First-principles data

| Compound | Symmetry | System | Method | Remark | Result | lab value |
|---|---|---|---|---|---|---|
| Fe | Fm-3m | - | r2SCAN | doubtful | elastic modulus C44 266.4 GPa; Poisson's ratio (Voigt–Reuss–Hill average) 0.257; aggregate compressional wave velocity VP 7.742 km s⁻¹; transverse acoustic velocity vT in polycrystalline form 4.430 km s⁻¹; elastic-constant Debye temperature TD 681.6 K | Fe (Im-3m): longitudinal speed of sound 5950 m/s (293 K), transverse speed of sound 3240 m/s (298 K, Armco iron); Fe (α, Im-3m): Debye temperature 464 K (calorimetric, low-temperature limit); Fe (α, bcc, Im-3m): Poisson's ratio 0.29 |
| Co₃Mn₃Ge₂ | Amm2, no. 38 | - | PBEsol | - | average DOS within approximately ±0.2 eV of the Fermi level 1.131 states/eV per atom; degree of spin polarisation around EF -11.52 %; maximum spin magnetic moment on a single atom 1.833 μ_B | - |
| HfMg₄SiO₈ | C2/m, no. 12 | +2% uniaxial strain along [010] | PBE | - | me* 0.41 m0 | - |
| SnZrBa₂O₆ | P4/mmm, no. 123 | -0.5% biaxial strain in the (001) plane | rSCAN | - | theoretical VBM–CBM gap 2.93 eV | unstrained BaZr0.5Sn0.5O3 (alloy, Pm-3m): band gap 4.2 eV (UV-vis diffuse reflectance at room temperature) |